First-principles data

GGA-PBEsol gives hexagonal TaAg3 [#187] a Θ_D (elastic) of 240.9 K.
GGA-PBEsol predicts that hexagonal MgNb2B6 [#191] has a volume per atom of 9.1 Å³/atom.
r²SCAN predicts that ilmenite-type ZnSnO3 [#148] (+1% uniaxial strain along [0001]) has a lattice parameter a of 5.298 angstrom, a unit-cell edge length c of 14.22 angstrom, a ρ_calc of 6.691 g/cc, a nearest-neighbor distance averaged over all atoms of 2.038 angstrom, a min. Zn–1NN distance of 2.036 angstrom and a largest Zn–ligand distance in the first coordination shell of 2.299 angstrom. When unstrained ZnSnO3 (R-3) is measured, a = 5.284, c = 14.091 Å (powder, X-ray diffraction).
GGA-PBEsol predicts that antifluorite Rb2O [Fm-3m] has a volume per atom of 24.9 Å³/atom. Experiment gives it a volume of 25.52 Å³/atom (diffraction).
HSE06+BSE predicts that orthorhombic Si2CN4 [#41] has an E_b^exc of the direct-exciton ground state of 1.514 eV and a n(589 nm) with excitonic effects of 1.900.
DFT-LDA gives hexagonal ZnTe [#181] (remark: doubtful: the gap is so narrow that the bands may be inverted) a m_e* of 0.03 mₑ. In experiments on ZnTe (phase not stated), the electron mass is 0.124 m_e (1.5 K, polaron mass).
vdW-DF3-opt2 gives hexagonal RuI3 [#193] (+4.5% shear strain between [0001] and [1-100]) an electronic density of states near the Fermi level (within about 0.2 eV) of 0.977 states/eV per atom.
r²SCAN gives cubic GaSnBi2 [#225] an electronic density of states near the Fermi level (within about 0.2 eV) of 0.611 states/eV per atom.
r²SCAN predicts that orthorhombic Hf2B3C [#44] (-2% uniaxial strain along [010]) has a volume per atom of 9.5 Å³/atom.
GLLB-SC predicts that monoclinic GeCl2Br2 [#15] (at 1.5 GPa) has a calculated E_g^dir of 5.430 eV.
GGA-PBEsol gives trigonal Ta4Cr2C3 [#156] a Voigt–Reuss–Hill shear modulus of 141.9 GPa, a Hill-averaged Young's modulus of 360.6 GPa, a single-crystal elastic constant C11 of 495.7 GPa, a single-crystal elastic constant C12 of 154.1 GPa, a single-crystal elastic constant C13 of 142.8 GPa and a single-crystal elastic constant C33 of 487.1 GPa.
HSE predicts that orthorhombic Zn2SnPbAs2Sb2 [#42] (remark: doubtful: it includes the strain energy of another functional's geometry) has a total energy with respect to the C2-ordered phase of 2.391 meV per atom.
WC predicts that tetragonal BaCrS2 [#129] (-3% biaxial strain in the (001) plane) has an electronic density of states near the Fermi level (within about 0.2 eV) of 0.167 states/eV per atom, a spin polarization near the Fermi level of 35.43 % and a largest atomic spin magnetic moment of 3.523 Bohr magnetons.
r²SCAN gives monoclinic Ba2Bi2O7 [#12] a Bi-site bond length averaged over the 4 nearest neighbours of 2.021 angstrom.
r2SCAN+SOC predicts that cubic KYbBr3 [#221] (-0.75% biaxial strain in the (111) plane) has a m_e* of 0.38 mₑ.
DFT-LDA predicts that tetragonal Ir4HgAl3 [#123] has an electronic density of states near the Fermi level (within about 0.2 eV) of 0.253 states/eV per atom.